DFT results

| Compound | Space group | measured | Method | Computed band gap [eV] |
|---|---|---|---|---|
| MoO3 (molybdenum(VI) oxide) | P63cm, no. 185 | MoO3 (orthorhombic alpha-MoO3, Pnma): band gap 3.2 eV | hybrid DFT (HSE06) | 3.29 |
| D019 Mn3Ga | - | Mn3Ga (tetragonal DO22, I4/mmm): band gap 0 eV (a metal, no gap) | DFT (r2SCAN) | 0.00 |
| CaGe2O5 | Pbam | - | DD-r2SCANH with spin-orbit coupling | 6.42 |
| K2HfO2(O2) | C2/c, no. 15 | - | hybrid DFT (HSE06) | 5.43 |
| sodium mercury indium sulfide NaHg2InS4 | I-4, no. 82 | - | r2SCAN+rVV10 | 1.07 |
| Na3CoAu2Sn3 intermetallic | P-62m, no. 189 | - | r2SCAN+rVV10 | 0.00 |
| Ac2Si2Se7 | P21/c, no. 14 | - | hybrid DFT (HSE06) | 2.74 |
| double perovskite Sr2ScNbO6 | P21/c, no. 14 | - | DFT (r2SCAN) | 3.54 |